Calculated properties

[HSE06@PBE] 2H-WSSe, under biaxial strain of +1% in the (0001) plane: calculated E_g (direct) = 2.084 eV [observed: WSSe (alloy, P63/mmc): optical gap 1.77 eV (1 layer, micro-photoluminescence peak)]
[PBE] Sn2Pb3Se2Te3 [I4mm, #107], at 2 GPa: volume = 31.0 Å³ per atom
[PBE] Al2Sc2GaYN6 [C2, #5], at 6 GPa (remark: doubtful): CBM effective mass = 0.40 m_e
[PET-MAD-S 1.6+D3(BJ) (machine-learned potential)] La2SSe2 [P-6m2, #187], under biaxial strain of +2.4% in the (10-10) plane (remark: without LO-TO splitting): top zone-centre optical mode = 326 cm^-1
[PBE] As4P3Br3, 2D slab, uniaxially strained by +2.4% along a shortest lattice vector (remark: doubtful): ionization potential (IP) = 5.40 eV
[PBE] ZnMg6S7 [R-3m, #166], uniaxially strained by +0.75% along [0001]: CBM effective mass = 0.41 m_e
[PET-OMAD-S (machine-learned potential)] Hg2SrCd [Fm-3m, #225]: frequency of the lowest Γ-point optical mode (negative values denote imaginary frequencies) = 60.07 cm^-1
[LDA] CdBrI [P-4m2, #115], with the lattice vectors of HgBrI (remark: doubtful: it relaxed to a cell whose proportions differ from the given one's by over 8%): G_VRH = 5.30 GPa, polycrystalline Young's modulus (Hill) = 14.75 GPa, C11 = 41.51 GPa, C12 = 20.31 GPa, C13 = 24.22 GPa, C33 = 21.26 GPa
[MACE-MPA-0 (machine-learned potential)] ZnGeSi2O7 [C2] (remark: without LO-TO splitting): top zone-centre optical mode = 1045 cm^-1
[non-SCC DFTB (tight binding)] SiO2 [Fd-3m]: volume = 16.2 Å³ per atom [observed: volume 15.04 Å³/atom (diffraction)]
[PBEsol] CdLiAsO4 [I-4, #82]: CBM effective mass = 0.46 m_e
[PBE] SnZnO3 [C2/m, #12], at 6 GPa: volume = 12.2 Å³ per atom
[PBE] ThCr2Si2-type Pd2LaAs2, under biaxial strain of +1% in the (001) plane: frequency of the lowest Γ-point optical mode (negative values denote imaginary frequencies) = 23.92 cm^-1
[MACE-MPA-0 (machine-learned potential)] B20 CoSi [P213], at 2 GPa: volume = 10.7 Å³ per atom
[GFN1-xTB (tight binding)] MoNbS2Se2 [P-6m2, #187]: mean density of states in a window of roughly ±0.2 eV centred on E_F = 0.856 states/eV per atom
[MACE-MPA-0 (machine-learned potential)] AlGaIn2S6 [P-6m2, #187], at 3 GPa: volume = 20.5 Å³ per atom
[PBEsol] S [P3221, #154], at 4.5 GPa (remark: doubtful): a = 3.771 Å, lattice constant c = 4.495 Å
[LDA] HfGeO4 [I41/a]: volume = 10.0 Å³ per atom [observed: volume 10.34 Å³/atom (diffraction)]
[LDA] AlAsO4 [P3121], on the lattice of AlPO4 (remark: doubtful): directional harmonic mean hole mass ⟨1/m_h*⟩⁻¹ = 3.862 m_e
[SevenNet-0 (machine-learned potential)] CsLaAl2Ge2 [Pmm2], +2.4% biaxial strain in the (001) plane: volume = 27.9 Å³ per atom
[PBE] Na4AsBr [I4/mmm], -3% biaxial strain in the (001) plane: frequency of the lowest Γ-point optical mode (negative values denote imaginary frequencies) = 53.97 cm^-1
[PBEsol] TaNSe [C2/m, #12]: E_f = -0.71 eV atom⁻¹
[LCBOP (force field)] C [Fd-3m, #227], under biaxial strain of -1.5% in the (001) plane: strain energy per atom = 9.392 meV per atom, mean biaxial stress (tension positive) = -17.93 GPa
[rVV10] Sn4AlInC2 [P-6m2, #187]: DOS at E_F = 0.325 states/eV per atom
[SevenNet-l3i5 (machine-learned potential)] Sn8CuAu [C222, #21], under biaxial strain of -3.6% in the (100) plane: strain energy per atom = 10.99 meV per atom, mean biaxial stress (tension positive) = -1.940 GPa
[EAM (force field)] Pt2AgCu5 [Cmmm]: G_VRH = 33.59 GPa, polycrystalline Young's modulus (Hill) = 92.87 GPa
[PBEsol] VMoTa3C5 [R3m, #160] (remark: doubtful: it includes the strain energy of another functional's geometry): E_f = -0.48 eV atom⁻¹
[WC] AuCu2 [P63/mmc, #194], at 6 GPa: calculated energy gap = 0.00 eV
[LAK] simple cubic Si, at 10 GPa: mean density of states in a window of roughly ±0.4 eV centred on E_F = 0.368 states/eV per atom
[MEAM (force field)] Pd2Co3 [R-3m]: bulk modulus B = 250 GPa
[PBEsol] GdScO3 [Pnma], +1.6% uniaxial strain along [010]: volume = 12.4 Å³ per atom [observed: unstrained GdScO3 (Pnma): volume 12.47 Å³/atom (diffraction)]
[PET-OMAD-S (machine-learned potential)] IrPdGe2 [Pmc21]: E_f = -0.44 eV atom⁻¹